First-principles data

At the HSE06 level, a Ga_{Al} center in tetragonal In4AlAs4Sb in I-4m2 (substitution level 1/5) shows a calculated widest gap in the density of states around EF of 0.425 eV and a calculated energy separation between the highest filled and lowest empty states of 0.425 eV.
At the mBEEF level, a neutral Nb_{i} center in triclinic magnesium niobium oxide Mg2Nb2O7 in P-1 (44-site supercell) shows a calculated widest gap in the density of states around EF of 2.131 eV and a calculated energy separation between the highest filled and lowest empty states of 0.656 eV.
According to LDA, triclinic magnesium lead tin selenide MgPb2SnSe4 in P-1 has a calculated widest gap in the density of states around EF of 0.268 eV and a calculated energy separation between the highest filled and lowest empty states of 0.268 eV.
According to HSE06, a Pb_{Al} center (next to 2 N) in orthorhombic Al3NP2 in Imm2 (substitution level 1/27) has a calculated widest gap in the density of states around EF of 0.916 eV and a calculated energy separation between the highest filled and lowest empty states of 0.000 eV.
At the HSE06 level, a Ga_{Zn} center (site 3 of 3) in monoclinic mercury zinc sulfide Hg2Zn3S5 in Cm (substitution level 1/9) shows a calculated widest gap in the density of states around EF of 1.537 eV and a calculated energy separation between the highest filled and lowest empty states of 0.000 eV.
According to HSE06+D3(BJ), a neutral S-on-Se antisite (site 1 of 6) in In3Ga5Se6S2 in P3m1 (48-atom cell) has a calculated widest gap in the density of states around EF of 1.337 eV and a calculated energy separation between the highest filled and lowest empty states of 1.337 eV.
At the HSE06 level, vanadium incorporated on the Mo sublattice (next to 1 S, 2 Se and 3 Te) in monoclinic Mo3S2SeTe3 in Cm (substitution level 1/15) shows a calculated widest gap in the density of states around EF of 0.989 eV and a calculated energy separation between the highest filled and lowest empty states of 0.000 eV.
According to LDA, a B_{Al} center in monoclinic gallium aluminum antimonide Ga3Al2Sb5 in C2 (substitution level 1/8) has a calculated widest gap in the density of states around EF of 0.440 eV and a calculated energy separation between the highest filled and lowest empty states of 0.440 eV. As measured, Al0.4Ga0.6Sb (alloy, F-43m) has a band gap of 1.16 eV (300 K, cast ingot, p-type 8.6e17 to 2.8e18 cm-3, optical).
According to DD-RSH-CAM, 2H-WS2 in P63/mmc has a calculated widest gap in the density of states around EF of 1.563 eV and a calculated energy separation between the highest filled and lowest empty states of 1.563 eV. In experiments on WS2 (P63/mmc), the band gap is 1.49 eV (scanning tunnelling spectroscopy).
According to HSE06, a Pb_{Bi} center in monoclinic yttrium thallium bismuth sulfide YTl2BiS4 in P2/m (substitution level 1/4) has a calculated widest gap in the density of states around EF of 1.371 eV and a calculated energy separation between the highest filled and lowest empty states of 0.000 eV.
According to HSE06, Zr substituting for Zn in zinc-blende ZnSe in F-43m (1 in 16) has a calculated widest gap in the density of states around EF of 2.189 eV, a calculated energy separation between the highest filled and lowest empty states of 0.189 eV, a net μ_spin per cell of 2 μB and a largest on-site spin moment of 1.211 μB. Experimentally, ZnSe (F-43m) has a band gap of 2.7 eV (p-type).
At the B3PW91 level, 4H-ZnS shows a calculated widest gap in the density of states around EF of 3.719 eV and a calculated energy separation between the highest filled and lowest empty states of 3.719 eV. As measured, it has a band gap of 3.85 eV (4H).